Calculated properties

Calculations on rock-salt TiN in Fm-3m with GGA-PBEsol yield a volume of 9.4 Å³ per atom. Measurements on it find a volume of 9.49 Å³/atom (diffraction).

Calculations on PbBi$_{2}$TiO$_{6}$ in R3, No. 146 (under biaxial strain of +1% in the (0001) plane) with LDA+U yield a hole mass (harmonic mean over directions) of 0.830 m_e, an energy relative to the unstrained cell of 1.871 meV/atom and a mean in-plane stress, positive in tension of 2.112 GPa.

With GGA-PBE, we obtain for ZnCdTe2 in R3m (+1.5% biaxial strain in the (0001) plane) an energy relative to the unstrained cell of 2.955 meV/atom and a mean in-plane stress, positive in tension of 1.044 GPa.

With GGA-PBE, we obtain for FeCo$_{2}$Pd in P4mm, No. 99 (under biaxial strain of +3.6% in the (110) plane) a magnetic moment of 1.62 μB per atom.

Calculations on ZrMoSe$_{4}$ in P$\bar{6}$m2, No. 187 (with the lattice vectors of ZrMoS$_{4}$) with GGA-PBEsol yield a calculated band gap of 0.00 eV.

With PW91, we obtain for HfTiO$_{4}$ in P$\bar{4}$m2, No. 115 (remark: doubtful: it includes the strain energy of another functional's geometry) a formation energy of -3.26 eV per atom. Experimentally, HfTiO4 (orthorhombic alpha-PbO2 type, disordered, Pbcn) has a formation enthalpy of -2034 kJ/mol, or -3.513 eV/atom (powder, 298 K, oxide-melt solution calorimetry with tabulated oxide enthalpies).

Calculations on 2H-TaS2 in P63/mmc (at 1.5 GPa) with optB88-vdW yield a lowest optical phonon at the zone centre (negative if imaginary) of 24.73 cm⁻¹.

With GGA-PBEsol, we obtain for CsHgBr$_{3}$ in Pm$\bar{3}$m, No. 221 a bulk modulus of 29 GPa.

With GGA-PBE, we obtain for Ba$_{2}$TiPbO$_{6}$ in Amm2, No. 38 (under biaxial strain of +1.5% in the (001) plane) an energy relative to the unstrained cell of 4.440 meV/atom and a mean in-plane stress, positive in tension of 3.171 GPa.

Calculations on BaAl$_{2}$HfO$_{6}$ in R32, No. 155 with GGA-PBEsol yield a volume of 10.8 Å³ per atom.

Calculations on Ga$_{6}$Se$_{5}$S in Cm, No. 8 with PBE+D3(BJ) yield a hole mass (harmonic mean over directions) of 0.238 m_e.

Calculations on AuInV4Se8 in F-43m with r²SCAN (remark: doubtful: it includes the strain energy of another functional's geometry) yield a formation energy of -0.78 eV per atom.